{"formula": "GeSi10C", "sg": "P3m1", "case": "biaxially strained by -3% in the (0001) plane", "xc": "r²SCAN", "E_strained − E_unstrained [meV per atom]": 25.08, "⟨σ_∥⟩ (tension positive) [GPa]": -7.464}
{"formula": "TaW2Mo5", "sg": "I4/mmm", "xc": "GGA-PBEsol", "c33 [GPa]": 492.7, "c44 [GPa]": 103.4, "Hill-averaged Poisson ratio": 0.312, "polycrystalline P-wave velocity [km s⁻¹]": 5.719, "polycrystalline transverse sound velocity [km s⁻¹]": 2.988, "elastic-constant Debye temperature T_D [K]": 397.9}
{"formula": "Ir2BiSbP2", "sg": "P21", "xc": "GGA-PBEsol", "bulk elastic modulus [GPa]": 156}
{"formula": "Hf2PdNi3Al2", "sg": "P-4m2", "xc": "optB86b-vdW", "electronic density of states near the Fermi level (within about 0.2 eV) [states/eV per atom]": 0.678}
{"formula": "Sc2NbB6", "sg": "P6/mmm", "xc": "TM", "electronic density of states near the Fermi level (within about 0.2 eV) [states/eV per atom]": 0.174}
{"formula": "Hf2V3Pt", "sg": "R-3m", "case": "uniaxial [0001] strain of +1.5%", "xc": "r²SCAN", "unit cell dimension a [Å]": 5.055, "cell length c [Å]": 13.29, "crystal density [g/cc]": 11.94, "mean nearest-neighbor separation [Å]": 2.696, "distance from hafnium to the closest atom in its first coordination shell [Å]": 2.970, "longest center-to-vertex distance in the Hf coordination polyhedron [Å]": 3.326}
{"formula": "Sn3Ge2C", "sg": "I-4m2", "case": "uniaxial [001] strain of -1%", "xc": "DFT-LDA", "electronic density of states near the Fermi level (within about 0.2 eV) [states/eV per atom]": 0.153, "E_strained − E_unstrained [meV per atom]": 0.542, "axial stress under uniaxial loading (tensile positive) [GPa]": -0.709}
{"formula": "Cr2Te3Se", "sg": "P21", "xc": "r²SCAN", "calculated E_g [eV]": 0.00}
{"formula": "r-boron nitride", "case": "+1.5% biaxial strain in (0001), no Poisson relaxation", "xc": "HSE", "calculated lowest direct band-gap energy E_dir [eV]": 6.004, "experimental value": "BN (hexagonal (h-BN), P63/mmc): smallest direct gap 6.45 eV (film, doped, 300 K, photocurrent excitation spectroscopy)"}
{"formula": "NbNi5", "sg": "F-43m", "case": "at 2 GPa", "xc": "r²SCAN", "calculated E_g [eV]": 0.00}
{"formula": "MgZn2AsClI2", "sg": "Pm", "xc": "GGA-PBEsol", "static ε_r": 8.7}
{"formula": "LiC2S2", "sg": "C2/m", "xc": "r²SCAN", "static ε_r": 8.7}